Simulation summary

When hexagonal close-packed zirconium is calculated with DFT-PBEsol, the resistivity from phonons at 300 K (in the basal plane) is 53.97 μΩ cm, the resistivity from phonons at 300 K (along c) is 43.94 μΩ cm and the electrons' mean free path at 300 K is 3.066 nm. Measurements on Zr (P63/mmc) find a resistivity of 40 μΩ cm (hexagonal, 273 K) and a resistivity of 41.7 μΩ cm (hcp, 298 K). When alpha-calcium ((001) in-plane biaxial strain of -4.5%) is calculated with DFT-PBEsol (remark: doubtful), the resistivity from phonons at 300 K (in the basal plane) is 13.68 μΩ cm, the resistivity from phonons at 300 K (along c) is 13.21 μΩ cm, the electron-phonon coupling constant λ is 0.170 and the electrons' mean free path at 300 K is 14.01 nm. Experimentally, unstrained Ca (Fm-3m) has a resistivity of 3.42 μΩ cm (298 K) and a resistivity of 3.45 μΩ cm (given as electrical conductivity). When shandite-type Ni3Sn2S2 (R-3m) (at 5 GPa) is calculated with DFT-PBEsol, the resistivity from phonons at 300 K (in the basal plane) is 27.20 μΩ cm, the resistivity from phonons at 300 K (along c) is 60.34 μΩ cm, the electron-phonon coupling constant λ is 0.361 and the electrons' mean free path at 300 K is 6.516 nm. Experiment gives Ni3Sn2S2 (R-3m) at ambient pressure a resistivity of 40 μΩ cm (polycrystal, 98% dense, 300 K, Linseis LSR3-800). We ran DFT-r2SCAN on hexagonal MoRu$_{3}$ (P$\bar{6}$m2) and found that its resistivity from phonons at 300 K (in the basal plane) is 16.19 μΩ cm, its resistivity from phonons at 300 K (along c) is 22.77 μΩ cm, its electron-phonon coupling constant λ is 0.817 and its electrons' mean free path at 300 K is 4.018 nm. When hexagonal TaWC$_{2}$ (P$\bar{6}$m2) is calculated with DFT-PBEsol, the resistivity from phonons at 300 K (in the basal plane) is 22.02 μΩ cm, the resistivity from phonons at 300 K (along c) is 148.3 μΩ cm, the electron-phonon coupling constant λ is 0.552 and the electrons' mean free path at 300 K is 4.808 nm. When hexagonal molybdenum phosphide (P$\bar{6}$m2) is calculated with DFT-r2SCAN, the resistivity from phonons at 300 K (in the basal plane) is 12.52 μΩ cm, the resistivity from phonons at 300 K (along c) is 9.101 μΩ cm, the electron-phonon coupling constant λ is 0.278 and the electrons' mean free path at 300 K is 10.65 nm. We ran DFT-r2SCAN on copper ((001) in-plane biaxial strain of +1.6%) and found that its resistivity from phonons at 300 K (in the basal plane) is 1.738 μΩ cm, its resistivity from phonons at 300 K (along c) is 1.760 μΩ cm, its electron-phonon coupling constant λ is 0.128 and its electrons' mean free path at 300 K is 39.14 nm. As measured, unstrained Cu (Fm-3m) has a resistivity of 1.67 μΩ cm (293 K, bulk), a resistivity of 1.724 μΩ cm (293 K) and an electron–phonon coupling constant of 0.08 (femtosecond pump-probe reflectivity). We ran DFT-r2SCAN on cubic tantalum (Im$\bar{3}$m) ((001) in-plane biaxial strain of +1%, no out-of-plane cell relaxation) and found that its resistivity from phonons at 300 K (in the basal plane) is 15.79 μΩ cm, its resistivity from phonons at 300 K (along c) is 15.48 μΩ cm, its electron-phonon coupling constant λ is 1.064 and its electrons' mean free path at 300 K is 3.143 nm. Experiment gives unstrained Ta (Im-3m) a resistivity of 12.45 μΩ cm (293 K) and an electron–phonon coupling constant of 0.65 (by McMillan's formula, from Tc and Debye temperature, mu* = 0.13). Experiment gives unstrained Ta (bcc, Im-3m) a resistivity of 12.5 μΩ cm (298 K). We ran DFT-r2SCAN on tetragonal Ti$_{2}$RuAl (P4/mmm) (in the Ti$_{2}$RuCu lattice) and found that its resistivity from phonons at 300 K (in the basal plane) is 34.92 μΩ cm, its resistivity from phonons at 300 K (along c) is 64.88 μΩ cm, its electron-phonon coupling constant λ is 0.534 and its electrons' mean free path at 300 K is 3.187 nm. When tetragonal LaRu$_{2}$P$_{2}$ (I4/mmm) is calculated with DFT-PBEsol, the resistivity from phonons at 300 K (in the basal plane) is 68.93 μΩ cm, the resistivity from phonons at 300 K (along c) is 18.64 μΩ cm, the electron-phonon coupling constant λ is 0.679 and the electrons' mean free path at 300 K is 3.893 nm. Experimentally, it has a resistivity of 110 μΩ cm (in the basal plane, 300 K, as recorded in the Material Properties Open Database). When tetragonal ZrMoC (I4$_{1}$md) is calculated with DFT-PBEsol, the resistivity from phonons at 300 K (in the basal plane) is 75.72 μΩ cm, the resistivity from phonons at 300 K (along c) is 123.4 μΩ cm, the electron-phonon coupling constant λ is 0.586 and the electrons' mean free path at 300 K is 2.504 nm. When LaAl4 (I4/mmm) (on the lattice of SrAl4) is calculated with DFT-r2SCAN, the resistivity from phonons at 300 K (in the basal plane) is 33.26 μΩ cm, the resistivity from phonons at 300 K (along c) is 27.82 μΩ cm, the electron-phonon coupling constant λ is 0.640 and the electrons' mean free path at 300 K is 5.386 nm. When Ti2CGe MAX phase (P63/mmc) is calculated with DFT-PBEsol, the resistivity from phonons at 300 K (in the basal plane) is 14.96 μΩ cm, the resistivity from phonons at 300 K (along c) is 19.01 μΩ cm, the electron-phonon coupling constant λ is 0.324 and the electrons' mean free path at 300 K is 8.739 nm. In the lab, it shows a resistivity of 30 μΩ cm (211 MAX phase, 300 K). We ran DFT-PBEsol on Ti$_{2}$AlN MAX phase ((0001) in-plane biaxial strain of -2%) (remark: doubtful) and found that its resistivity from phonons at 300 K (in the basal plane) is 14.76 μΩ cm, its resistivity from phonons at 300 K (along c) is 21.19 μΩ cm, its electron-phonon coupling constant λ is 0.238 and its electrons' mean free path at 300 K is 9.355 nm. In experiments on unstrained Ti2AlN (MAX phase, P63/mmc), the resistivity is 35.002 μΩ cm (polycrystal, conductivity of a pellet). In experiments on unstrained Ti2AlN (P63/mmc), the resistivity is 25 μΩ cm (300 K, residual resistivity ratio 8.6). We ran DFT-PBEsol on beta-tin and found that its resistivity from phonons at 300 K (in the basal plane) is 8.586 μΩ cm, its resistivity from phonons at 300 K (along c) is 13.83 μΩ cm, its electron-phonon coupling constant λ is 0.776 and its electrons' mean free path at 300 K is 9.145 nm. As measured, Sn (I41/amd) has a resistivity of 9.9 μΩ cm (β, single crystal, in the basal plane, 298 K), a resistivity of 13.3 μΩ cm (tetragonal, along c, 298 K) and an electron–phonon coupling constant of 0.6 (by McMillan's formula, inverted McMillan formula from Tc and the Debye temperature). When delta-Al$_{3}$Ni$_{2}$ (P$\bar{3}$m1) is calculated with DFT-PBEsol, the resistivity from phonons at 300 K (in the basal plane) is 4.647 μΩ cm, the resistivity from phonons at 300 K (along c) is 6.578 μΩ cm, the electron-phonon coupling constant λ is 0.136 and the electrons' mean free path at 300 K is 28.65 nm.